Q: What does DFT-r2SCAN give for hexagonal Sn3SrTi (P63/mmc, No. 194)?
A: The lattice constant a is 6.941 Å, the lattice constant c is 6.361 Å, the density is 6.153 g/cm³, the mean distance to the nearest neighbour is 2.938 Å and the shortest distance between two atoms is 2.801 Å.

Task: estimate the MACE-MPA-0 (machine-learned potential) result for rhombohedral F6GeK2Mn (R-3, No. 148).
Answer: volume 17 Å³/atom

Q: What does AM05 give for a lithium atom occupying a molybdenum lattice site in rhombohedral Al5Mo (R-3c, No. 167) (1 of 8 replaced) (remark: doubtful: it includes the strain energy of another functional's geometry)?
A: The substitution energy is 2.1 eV.

Task: estimate the TASK result for tetragonal NiPt4 (I4/m, No. 87).
Answer: density of states within about 0.4 eV of the Fermi level 1.135 states/eV per atom, spin polarisation near the Fermi level -44.40 % and largest spin moment on one atom 1.058 μB

Q: What does DFT-HSE06 give for LuTaN2O (Fmmm)?
A: The formation energy is -1.9 eV/atom.

Task: estimate the DFT-PBEsol result for orthorhombic BeHgTe3Zn (Imm2, No. 44).
Answer: hole mass (harmonic mean over directions) 0.169 m_e

Task: estimate the r2SCAN+rVV10 result for Rh substituting for Ir in FeIr3 (Pm-3m) (1 in 24) (remark: doubtful: it includes the strain energy of another functional's geometry).
Answer: substitution energy -0.1 eV

Q: What does DFT-PBEsol give for hexagonal Co3Rh (P63/mmc, No. 194)?
A: The volume is 11 Å³/atom.

Q: What does DFT (LDA) give for a neutral Sr vacancy in BaSrSiO4 (P21/m) (28-atom cell)?
A: The net spin moment of the cell is 2 μB and the largest spin moment on one atom is 0.541 μB.

Q: What does DFT-PBEsol give for a neutral tellurium monovacancy (next to 3 Be and 1 Zn) in trigonal BeMgTe3Zn (P3m1, No. 156) (24-atom supercell, referenced to the pure elements)?
A: The formation energy is 3.4 eV.

Task: estimate the DFT-HSE06 result for orthorhombic Ir2SiZr(001) (Cmcm, No. 63) (film thickness 6.9 Å) (remark: doubtful: it includes the strain energy of another functional's geometry).
Answer: surface energy 2.9 J/m2

Task: estimate the HISS result for the (11-20) surface of 1T-PdSe2 (P-3m1) (5.6 Å film).
Answer: work function 5.7 eV
In the lab, PdSe2 (puckered pentagonal layered, Pbca) shows a work function of 4.88 eV (film, 20 layers, Kelvin probe force microscopy).

Task: estimate the DFT-r2SCAN result for orthorhombic AgAu(001) (Imma, No. 74) (film thickness 14.2 Å).
Answer: work function 4.7 eV

Q: What does DFT (LDA) give for hexagonal Au2Sb(0001) (P63/mmc, No. 194) (film thickness 12.8 Å) (remark: doubtful)?
A: The work function is 4.4 eV.

Q: What does DFT-PBEsol give for a neutral zirconium monovacancy (site 2 of 2) in triclinic N4ZnZr8 (P-1, No. 2) (26-atom simulation cell) (remark: doubtful: it relaxed to a cell whose proportions differ from the given one's by over 8%)?
A: The density of states within about 0.4 eV of the Fermi level is 0.629 states/eV per atom.

Q: What does DFT-PBEsol give for monoclinic Mo4V(100) (C2/m, No. 12) (film thickness 6.3 Å)?
A: The density of states within about 0.2 eV of the Fermi level is 0.926 states/eV per atom.